Computed values

Formula; Symmetry; System; Theory; Remark; Result; measured
CoPt3Si8; Pm-3m; -; r²SCAN; -; density of states within about 0.4 eV of the Fermi energy 0.164 states/eV per atom; -
CdHfN2; I41/amd; lattice parameters set to MgHfN2 values; HSE06; -; calculated min. direct gap 3.153 eV; -
InAlS3; R3m; -; r2SCAN+D3(BJ); doubtful: two programs disagree under rev-vdW-DF2; direction-averaged hole mass mh (harmonic mean) 0.839 m_e; -
AlAuOSe; Cmme; -; rMS-RPBEl; -; calculated energy band gap 0.00 eV; -
Hf3TiIn; Imm2; [100] axis strained uniaxially by +3%; LDA; -; volume 19.8 Å³/atom; -
LiBa2AgAs2; P-6m2; -; OFR2; -; direction-averaged hole mass mh (harmonic mean) 0.129 m_e; -
SrCa2F6; P-31m; biaxially strained by -0.8% in the (0001) plane; PBEsol; -; "E(ε) − E(0) 0.457 meV/atom; ⟨σ∥⟩ (tension positive) -0.548 GPa"; -
CsRb3Se2; P-4m2; -; SevenNet-l3i5+D3(BJ) (machine-learned potential); -; "Voigt–Reuss–Hill shear modulus 5.38 GPa; E_Hill 14.38 GPa; elastic tensor component C11 21.55 GPa; elastic tensor component C12 12.74 GPa; elastic tensor component C13 9.63 GPa; elastic tensor component C33 24.54 GPa"; -
LaLuInF7; Amm2; -; SevenNet-0 (machine-learned potential); without LO-TO splitting; highest Γ-point phonon frequency 482 1/cm; -
TiW2N3; R32; -; PBEsol; -; volume 9.8 Å³/atom; -
CuCdI3; C2/m; -; r2SCAN+D3(BJ); -; "Voigt–Reuss–Hill shear modulus 9.43 GPa; E_Hill 24.61 GPa; ν_VRH 0.304"; -
K3GeSe3; C2/m; -3.6% biaxial strain in the (010) plane, other dimensions held; r²SCAN; doubtful: two programs disagree under PBEsol; E(ε) − E(0) 15.10 meV/atom; -
InAlGa2PSb3; Cm; -; r²SCAN; -; ΔHf -0.26 eV per atom; -
rhombohedral LAO; -; applied [1-100]–[11-20] shear of +2.25%; HSE06; -; calculated energy band gap 5.06 eV; unstrained LaAlO3 (R-3c): band gap 5.6 eV (single crystal, optical measurement)
MgScAu2Si2; P-6m2; -; HSE06; -; bulk modulus 110 GPa; -
NaLi2BiBr6; R-3; (0001) in-plane biaxial strain of +2.25%, no out-of-plane cell relaxation; PBEsol; -; "E(ε) − E(0) 3.769 meV/atom; ⟨σ∥⟩ (tension positive) 0.881 GPa"; -
Zr2Co2Sn; Cmmm; -; HSE06; doubtful: it relaxed to a cell whose proportions differ from the given one's by over 8%; volume 17.2 Å³/atom; -
TaNiSi; P-62m; -; PBEsol; -; "density of states within about 0.2 eV of the Fermi energy 0.748 states/eV per atom; Voigt–Reuss–Hill shear modulus 121.5 GPa; E_Hill 309.7 GPa; elastic tensor component C11 370.3 GPa; elastic tensor component C12 145.0 GPa; elastic tensor component C13 171.9 GPa"; -
Cs2KMoBr6; Fm-3m; -; PBEsol+SOC; -; "maximum site-projected spin moment 2.406 Bohr magnetons; max. abs. orbital moment on a single atom 0.024 Bohr magnetons"; -
indium vanadate-III; -; -; PBEsol; -; volume 13.6 Å³/atom; volume 13.53 Å³/atom (diffraction)
TiRu3; P63/mmc; lattice parameters set to MoRu3 values; MACE-MPA-0 (machine-learned potential); -; lowest Γ-point phonon frequency excluding acoustic modes (imaginary reported as negative) 41.09 1/cm; -
Ti2MoSn; Ama2; -; PBEsol; doubtful; "electron-phonon coupling constant λ 0.964; mean free path le of conduction electrons at 300 K 0.910 nm"; -
ZnHfN2; I-42d; -; r²SCAN; -; "lowest Γ-point phonon frequency excluding acoustic modes (imaginary reported as negative) 136.5 1/cm; lattice thermal conductivity at 300 K, averaged over x, y and z 21.32 W/(m·K); κL (⊥ c, 300 K) 20.39 W/(m·K); c-axis phonon thermal conductivity κph at T = 300 K 23.18 W/(m·K); directionally averaged lattice thermal conductivity at 300 K without isotope scattering 22.60 W/(m·K)"; -
Ag5Sn2; P4/mmm; -; r²SCAN; -; volume 20.4 Å³/atom; -
MgZnIn4O8; F-43m; [111] axis strained uniaxially by -1.5%; r²SCAN; -; volume 12.7 Å³/atom; -
Sr2HfPtO6; C2/m; biaxially strained by +1.5% in the (001) plane; r²SCAN; -; "maximum distance from Pt to its first-shell neighbors 2.016 angstrom; strain perpendicular to the (001) plane -1.428 %"; -
Sc2RuNi; P4/mmm; -; PET-OMat-S (machine-learned potential); -; lowest Γ-point phonon frequency excluding acoustic modes (imaginary reported as negative) 139.5 1/cm; -
Sc4CuRuAg4; Cmmm; -; r²SCAN; -; ΔHf -0.35 eV per atom; -
Sr3Ca2ZnN3Cl3; Cm; -; PBEsol; -; "ε∞ (isotropic average) 4.953; orientationally averaged refractive index in the long-wavelength limit 2.225"; -
Ag2GeCdCl6; R3; -; PBEsol; -; ΔHf -0.75 eV per atom; -
BAl3N2P2; P3m1; -; HSE06; without LO-TO splitting; highest Γ-point phonon frequency 1233 1/cm; -
YSc3Cu4Si4; C2/m; -; r²SCAN; -; ΔHf -0.68 eV per atom; -